DFT results

When Al3NP2 (P3m1, trigonal) is calculated with PET-OMat-S+D3(BJ) (machine-learned potential), the lowest ω_opt(Γ) (< 0 if imaginary) is 84.21 1/cm. When KPt2Se3 (potassium platinum selenide) (R-3m, rhombohedral) is calculated with r2SCAN meta-GGA, the formation energy is -0.75 eV atom⁻¹. We ran LDA+SOC on zinc-blende indium monophosphide (F-43m, cubic) ((110)-plane biaxial strain: +2%) (remark: without LO-TO splitting) and found that its ω_max(Γ) is 296 1/cm. Measurements on unstrained InP (zincblende, F-43m) find a highest zone-centre phonon of 308.2 cm⁻¹ (4.2 K, quoted from earlier work). When SrAs2 (P21/m) is calculated with HSE06 hybrid DFT, the volume is 25.8 Å3/atom. We ran r2SCAN meta-GGA on PbCdSnS3 (lead cadmium tin sulfide) (P3m1, trigonal) and found that its volume is 23.8 Å3/atom. When Al3AsSb2 (Imm2) (at 4.5 GPa) is calculated with GGA-PBEsol, the volume is 25.3 Å3/atom. We ran GGA-PBEsol on YbRu2P2 (ytterbium ruthenium phosphide) (I4/mmm, tetragonal) and found that its volume is 15.2 Å3/atom. When YTeH (C2/m) is calculated with r2SCAN+rVV10 (remark: doubtful), the average electron effective mass is 1.39 m_e. We ran PET-OMat-S (machine-learned potential) on RbMoF6 (R-3) (remark: without LO-TO splitting) and found that its ω_max(Γ) is 600 1/cm. When Nb2Ge (niobium germanide) (P-62m, hexagonal) is calculated with HSE06 hybrid DFT, the calculated band-gap energy is 0.00 eV. Experiment gives Nb2Ge (phase not stated) a band gap of 0 eV (a metal, no gap). When Y2H2ClI3 (P3m1, trigonal) is calculated with DFT-LDA, the elastic stiffness constant C13 is 8.91 GPa, the elastic stiffness constant C33 is 32.36 GPa, the elastic stiffness constant C44 is 7.24 GPa and the Hill-averaged Poisson ratio is 0.248. When orthorhombic SiS2 (Ibam) is calculated with HSE06+D3(BJ) (remark: doubtful: it includes the strain energy of another functional's geometry), the formation energy is -0.83 eV atom⁻¹. In experiments on it, the formation enthalpy is -0.88 eV/atom (298 K, thermochemical tables). When rock-salt indium(II) selenide ((001)-plane biaxial strain: +0.75%) is calculated with TPSS, the DOS near EF (about ±0.2 eV) is 0.509 states/eV per atom and the mean magnitude of the group velocity on the Fermi surface is 8.142 10⁵ m/s. We ran r2SCAN meta-GGA on L12 MnZn3 (Pm-3m) (remark: not the ground state) and found that its D_calc is 7.540 g/cm^3, its average nearest-neighbor distance ⟨dNN⟩ is 2.694 Å, its unit-cell parameter a is 3.810 Å and its mean bond length between the Zn site and its 12 nearest neighbours is 2.694 Å. Experiment gives MnZn3 (Pm-3m) a = 3.86 Å (diffraction). We ran r2SCAN+D3(BJ) on HfCl3Br (Pmn2_1, orthorhombic) and found that its volume is 33.2 Å3/atom. When intermetallic SrIrZn2 (R3m, rhombohedral) ((0001)-plane biaxial strain: -3%) is calculated with HSE06 hybrid DFT (remark: without LO-TO splitting), the ω_max(Γ) is 257 1/cm.